formula & symmetry & system & method & calculated VBM–CBM gap [eV] & measured \\
\hline
half-Heusler lithium magnesium nitride (110) & - & 5.3 Å thick & HSE & 1.69 & bulk LiMgN (alloy, Fm-3m): band gap 3.2 eV (photoacoustic spectroscopy) \\
Cs2LiFeCl6 & - & (110) film, about 14 Å thick, with Br for the outermost Cl & HSE & 1.33 & - \\
ordered Sr$_{0.5}$Ca$_{0.5}$Ga & Amm2 & - & HSE12 & 0.00 & - \\
NiAs-type baria (11$\bar{2}$0) & P6$_{3}$/mmc & 15.0 Å thick & HSEsol & 2.18 & bulk BaO (NaCl structure, Fm-3m): band gap 3.98 eV (2 K, direct, at X) \\
Al$_{3}$CuHf$_{3}$Ir$_{2}$ & P$\bar{6}$2m & - & HSE & 0.00 & - \\
LaO$_{6}$Y$_{3}$ & Cm & - & GGA-PBEsol & 4.00 & - \\
Ga$_{5}$HfMg$_{2}$ (100) & I4/mmm & 8.0 Å thick & HISS & 0.00 & - \\
lead diselenide (100) & I4/mcm & 6.4 Å thick & HSE & 0.38 & - \\
Cd$_{2}$S$_{2}$SeSn (11$\bar{2}$0) & P3m1 & 9.9 Å thick & r²SCAN & 0.59 & - \\
WZr$_{5}$ & P$\bar{1}$ & - & HSE & 0.00 & - \\
Sc2GaSn3 & I41/amd & (101) surface, 8.2 Å film & GGA-PBEsol & 0.00 & - \\
BClO$_{3}$Sn$_{2}$ & P321 & - & DD-r²SCANH & 4.39 & - \\
BrInS$_{2}$Sn & P2$_{1}$/m & - & SCAN & 1.51 & - \\
Nb4GaSb2 & I4/mcm & (101) surface, 11.2 Å film & GAM & 0.00 & - \\
Ni$_{2}$YZn$_{4}$ & - & (100)-oriented film, about 10 Å thick, orientation given in the ordered crystal's axes, with silver in place of the outermost zinc & HISS & 0.00 & - \\
AgInSTe (010) & Cc & 8.6 Å thick & MS1 & 1.42 & - \\